crystal & symmetry & theory & mean atomic volume [Å³/atom] & measured \\
\hline
zinc-blende cadmium(II) sulfide & F-43m & revPBE & 26.8 & volume 24.81 Å³/atom (diffraction) \\
α-ThSi2-type lanthanum disilicide & - & r2SCAN0 & 21.8 & - \\
AgBiP2S6 & P-1 & r2SCAN-L & 23.0 & volume 21.67 Å³/atom (293 K, diffraction) \\
thorium oxyselenide (ThOSe) & P4/nmm & revPBE & 19.6 & volume 19.10 Å³/atom (diffraction) \\
potassium magnesium carbonate (K2Mg(CO3)2) & R-3m & r2SCAN & 11.9 & - \\
alpha-rhodium sesquioxide & - & LDA & 10.1 & - \\
tetragonal LaC2 & I4/mmm & optB86b-vdW & 16.8 & volume 16.95 Å³/atom (diffraction) \\
LuCo3B2 & P6/mmm & r2SCAN+D3 & 10.3 & volume 10.77 Å³/atom (diffraction) \\
titanium trisulfide (TiS3) & P21/m & r2SCAN0 & 19.1 & volume 18.12 Å³/atom (293 K, diffraction) \\
1T-TiSe2 & P-3m1 & vdW-DF-cx & 20.9 & volume 21.60 Å³/atom (diffraction) \\
face-centered cubic palladium & - & vdW-DF2 & 17.1 & volume 14.71 Å³/atom (diffraction) \\
Be4Si2O7(OH)2 & Cmc21 & B3LYP & 9.2 & volume 8.94 Å³/atom (diffraction) \\
YNiC2 & Amm2 & revTPSS & 12.0 & - \\
Zn2MoO4(TeO3) & P21 & optB88-vdW & 14.4 & volume 14.14 Å³/atom (293 K, diffraction) \\
hexagonal lanthanum oxysulfide & P-3m1 & rVV10 & 20.2 & volume 19.70 Å³/atom (diffraction) \\
Heusler Pd2TiSn & Fm-3m & HSEsol & 16.0 & - \\
δ-molybdenum mononitride & P63mc & AM05 & 9.8 & volume 10.01 Å³/atom (diffraction) \\
trippkeite copper(II) metaarsenite & - & HSE06 & 15.7 & volume 14.69 Å³/atom (diffraction) \\
boron subphosphide (B6P) & R-3m & PBE0 & 8.7 & - \\
platinum diselenide (PtSe2) & P-3m1 & rVV10 & 21.9 & volume 20.18 Å³/atom (diffraction) \\
magnesium antimonide (Mg3Sb2) & P-3m1 & revPBE+D3 & 24.7 & volume 26.18 Å³/atom (diffraction) \\
PdPb2 & I4/mcm & HSE06+D3 & 22.0 & volume 22.95 Å³/atom (diffraction) \\
Co3Al2Si3O12 & Ia-3d & r2SCAN+U, at 300 K with vibrations & 9.5 & volume 9.41 Å³/atom (diffraction) \\
EuCdGeSe4 & Ama2 & PBE+D3 & 26.3 & - \\